LiAgMgZn₃Al₂O₈ [P1] by r2SCAN -> net magnetization 0.00 μ_B/atom
K3NaSn4O6 [R3], (0001) surface by r2SCAN -> surface energy σ 0.53 J/m2
B20 FeSi by PBEsol -> shear modulus of elasticity 153 GPa, Young's modulus (Y) 379 GPa; vs observed: shear modulus 116.5 GPa (ultrasonic interferometry with synchrotron X-rays), Young's modulus 310 GPa
calcium niobium carbide Ca₆Nb₁₀C₁₅ [Im3̄m] by r2SCAN -> average volume per atom 12.7 A^3/atom